Calculated properties

formula, symmetry, case, theory, calculated band gap [eV], lab value
Li₄SrP₂, R3̄m, -, HSE06, 1.64, -
SiGe, P-6m2, at 1.5 GPa, WC, 0.24, "Si0.5Ge0.5 (alloy, amorphous): optical gap = 1.45 eV (film, hydrogenated a-Si,Ge:H, about 50 at.% Ge, glow discharge, Tauc plot)"
SiC, Imm2, biaxially strained by +1.6% in the (100) plane, AM05, 0.42, "unstrained SiC (6H, P63mc): band gap = 3.02 eV"
Ru₄Nb₅Hf₃, I4/mmm, -, HISS, 0.00, -
LuFr₃F₆, I4/m, -, r2SCAN+D3(BJ), 5.31, -
Zr₂CaTeO₈, Cmmm, biaxially strained by -3% in the (001) plane, HSEsol, 4.56, -
Ga₂AgRh₃, P2/m, -, HSE06, 0.00, -
Al₂GaBP₄, Pmm2, pressurized to 4.5 GPa, HSE06, 1.57, -
Re₂NiO₈, P3̄m1, -, LDA+U, 3.66, -
Al₅InAs₃P₃, P3m1, biaxially strained by -1% in the (0001) plane, TASK, 1.36, -
TaPt, Pmma, -, r2SCAN+SOC, 0.00, "TaPt (phase not stated): band gap = 0 eV (a metal, no gap)"
2H-WS₂, -, +2.4% shear deformation between [0001] and [112̄0], HSE06+D3(BJ), 1.56, "unstrained WS2 (2H, P63/mmc): band gap = 1.35 eV (bulk)"
MgZnCd5Te7, Cm, at 2 GPa, HSE06, 1.93, -
BiCaAsO₆, P312, -, GW (G0W0@PBEsol), 3.36, -
CrNb₃C₄, Pm3̄m, "(001)-plane biaxial strain: +2%, cell clamped out of plane", HSE06, 0.00, -
Al₃GaN₄, P4̄3m, "(001)-plane biaxial strain: +1.5%, cell clamped out of plane", HSE06, 4.53, "Al3GaN4 (alloy, P63mc): band gap = 5.2 eV (film, doped, 295 K, photoluminescence)"